First-principles data

PBEsol run on Cs2ZrBr3I3 (R3m), under biaxial strain of +3% in the (0001) plane (remark: doubtful) finished: electron band mass = 1.35 mₑ
GFN1-xTB (tight binding) run on WMoS2Se2 (P3m1), +2.4% biaxial strain in the (0001) plane, other dimensions held (remark: without LO-TO splitting) finished: highest-frequency Γ mode without LO–TO splitting = 406 cm-1
PBEsol run on zinc telluride (ZnTe) finished: computed electronic band gap = 1.38 eV; vs measured: band gap 2.2 eV (approximate)
LAK run on HfTiSe4 (Cmmm), +4.5% uniaxial deformation along [100], cell otherwise fixed (remark: doubtful: the gap is so narrow that the bands may be crossed or inverted) finished: computed direct band gap = 0.184 eV
HSE06@PBE run on chalcopyrite silver aluminium selenide finished: computed electronic band gap = 2.11 eV; vs measured: band gap 2.55 eV
PBE run on Ag2PbSiS4 (C2/m) finished: mean distance between the silicon site and the 6 closest atoms = 2.407 Å
PET-OMAD-S (machine-learned potential) run on GeSc2Se2Te2 (Imm2) finished: average volume per atom = 25.4 Å3/atom
LDA run on MgZn3O4 (P3m1), -0.8% axial strain in the [1-100] direction finished: computed electronic band gap = 1.20 eV; vs measured: Mg0.25Zn0.75O (alloy, wurtzite, P63mc): band gap 3.8 eV (film, 300 K, optical absorption)
PET-MAD-S 1.6 (machine-learned potential) run on CoNiSi2 (P2_1), +3% axial strain in the [001] direction finished: average volume per atom = 10.8 Å3/atom
EAM (force field) run on Ni3Ag3Al2 (Pmm2), -2% biaxial strain in the (001) plane finished: average volume per atom = 14.8 Å3/atom
MACE-MPA-0 (machine-learned potential) run on IrCo2Ni (P4/mmm), at a pressure of 12 GPa finished: average volume per atom = 11.5 Å3/atom
LDA run on orthorhombic Ti3Sn, +1% axial strain in the [010] direction finished: average volume per atom = 17.0 Å3/atom
PBEsol run on palladium monogermanide (PdGe) (P6_3mc), constrained to the PbGe lattice finished: mean nearest-neighbor separation = 2.724 Å, mean distance between the palladium site and the 4 closest atoms = 2.735 Å
revTPSS run on H2Mg2SiO5 (Imm2) (remark: doubtful: it includes the strain energy of another functional's geometry) finished: enthalpy of formation = -2.22 eV per atom
LDA run on K5CuSb2 (R-3m), +2.4% biaxial strain in (0001), no Poisson relaxation finished: electron band mass = 0.17 mₑ
rigid-ion Morse (force field) run on Zr2GeSiO8 (I-4), under biaxial strain of -1.5% in the (110) plane finished: E_strain = 6.585 meV/atom, mean in-plane stress (negative in compression) = -6.917 GPa
PBEsol run on Sb2GaP2As (Imm2) (remark: without LO-TO splitting) finished: highest-frequency Γ mode without LO–TO splitting = 231 cm-1
LDA run on W3MoS8 (Pm) (remark: doubtful: it includes the strain energy of another functional's geometry) finished: enthalpy of formation = -0.85 eV per atom
r2SCAN run on PtBi2 (P-3m1), started as P-3m1 (remark: doubtful: it includes the strain energy of another functional's geometry) finished: relative energy vs. the Pa-3 polymorph = 49.91 meV/atom
PBEsol run on HgMnSSe (P3m1) (remark: not the ground state) finished: calculated density = 6.099 g/cm³, mean nearest-neighbor separation = 2.445 Å, lattice parameter a = 4.146 Å, lattice parameter c = 6.704 Å, mean distance between the manganese site and the 4 closest atoms = 2.480 Å
AM05 run on Sr2ZrSnO6 (P4/mbm) finished: computed electronic band gap = 2.77 eV
r²SCAN+rVV10 run on Ba2SrTi3O9 (P-3m1) finished: electron band mass = 0.62 mₑ
PBEsol run on silver tantalate (AgTaO3) (R-3c) finished: enthalpy of formation = -2.05 eV per atom
PBE run on Cu2ScAlO4 (C2/m), -1% axial strain in the [010] direction (remark: doubtful) finished: hole effective mass mh* harmonically averaged over directions = 1.227 mₑ
PBE run on Ga2AlAs3 (Cm) finished: electron band mass = 0.04 mₑ
PBEsol run on β-sodium disulfide finished: average volume per atom = 21.7 Å3/atom; vs measured: NaS (R-3m): volume 26.23 Å³/atom (diffraction)
PBE run on GeSiCSn (Pmm2) finished: enthalpy of formation = 0.43 eV per atom
PBE+U run on GdCo2Ge (Pnma) finished: average volume per atom = 16.2 Å3/atom
SCAN run on Pd3Ni3GeSi2 (P-6), +1.5% biaxial strain in the (0001) plane, other dimensions held finished: DOS within ~0.2 eV of EF = 0.261 states/eV per atom
LDA run on wurtzite gallium(III) phosphide (P6_3mc), +1.6% axial strain in the [11-20] direction finished: hole effective mass mh* harmonically averaged over directions = 0.242 mₑ, E_strain = 2.285 meV/atom, longitudinal stress in uniaxial tension (+) or compression (−) = 2.303 GPa; vs measured: unstrained GaP (F-43m): hole mass 0.5 m_e (mean value)
rev-vdW-DF2 run on W3NbS4Se4 (P-6m2) finished: computed electronic band gap = 0.00 eV
LDA run on NaAg2PS4 (I-42m), -1.2% axial strain in the [001] direction finished: computed electronic band gap = 1.45 eV